Calculated properties

* Ca2CoGe2 (No. 12): r²SCAN largest atomic moment 1.50 μB, magnetisation 0.00 T, size of the spin polarisation at Fermi level 0.0 %, lead of parallel spins over the best other order -72 meV per magnetic atom
* KNi2Te2 (No. 139): r2SCAN+rVV10 (remark: the magnetic order is undecided) largest atomic moment 0.65 μB, magnetisation 0.00 T, size of the spin polarisation at Fermi level 0.0 %, lead of parallel spins over the best other order -1 meV per magnetic atom
* La2UBi3 (C2/m): PBE largest atomic moment 2.52 μB, magnetisation 0.00 T, size of the spin polarisation at Fermi level 0.0 %, lead of parallel spins over the best other order -4 meV per magnetic atom
* Ruddlesden–Popper K2NiF4: PBE largest atomic moment 1.58 μB, magnetisation 0.00 T, lead of parallel spins over the best other order -130 meV per magnetic atom; vs experimental value: ordered moment = 2 μB (K2NiF4 type, for Ni)
* CaEu2BN3 (No. 123): r²SCAN largest atomic moment 6.51 μB, magnetisation 1.50 T, size of the spin polarisation at Fermi level 100 %, lead of parallel spins over the best other order 3 meV per magnetic atom
* Na2Li3Mn3O8 (P2/m): r2SCAN+U largest atomic moment 3.32 μB
* NaMnBi (P4/nmm): r2SCAN+rVV10 largest atomic moment 4.25 μB, magnetisation 0.00 T, lead of parallel spins over the best other order -292 meV per magnetic atom; vs experimental value: ordered moment = 4.5 μB (for Mn, give or take 0.1, at 16 K, by neutron diffraction)
* Co9NiH2 (P4/m): r²SCAN largest atomic moment 1.85 μB, magnetisation 1.73 T, size of the spin polarisation at Fermi level 70 %, lead of parallel spins over the best other order 156 meV per magnetic atom
* Tl2MnO4 (Fddd): r2SCAN+rVV10 largest atomic moment 0.92 μB, magnetisation 0.10 T, size of the spin polarisation at Fermi level 100 %, lead of parallel spins over the best other order 17.3 meV per magnetic atom
* MgCo2O4 (No. 74): r²SCAN largest atomic moment 2.68 μB, magnetisation 0.00 T, lead of parallel spins over the best other order -39 meV per magnetic atom
* Mn5Fe2Se8 (I-4m2): r2SCAN+rVV10 (remark: the magnetic order is undecided) largest atomic moment 4.22 μB, magnetisation 0.48 T, lead of parallel spins over the best other order -281 meV per magnetic atom
* Mn3N2 (P63/mmc): r²SCAN largest atomic moment 3.54 μB, magnetisation 0.00 T, size of the spin polarisation at Fermi level 0.0 %, lead of parallel spins over the best other order -454 meV per magnetic atom; vs experimental value: Mn3N2 (I4/mmm): ordered moment = 3.4 μB (for Mn, 11 K, neutron powder diffraction)
* CrNbVO6 (P42nm): r2SCAN+U largest atomic moment 2.39 μB, magnetisation 0.49 T, lead of parallel spins over the best other order 13 meV per magnetic atom
* HfFe4Ge2 (Pnnm): r²SCAN largest atomic moment 2.66 μB, size of the spin polarisation at Fermi level 3 %
* GdNbReB6 (Pmma): r²SCAN largest atomic moment 6.94 μB, magnetisation 0.00 T, size of the spin polarisation at Fermi level 0.0 %, lead of parallel spins over the best other order -3 meV per magnetic atom
* RuReCl6 (No. 58): r2SCAN+rVV10 largest atomic moment 1.58 μB, magnetisation 0.00 T, lead of parallel spins over the best other order -109 meV per magnetic atom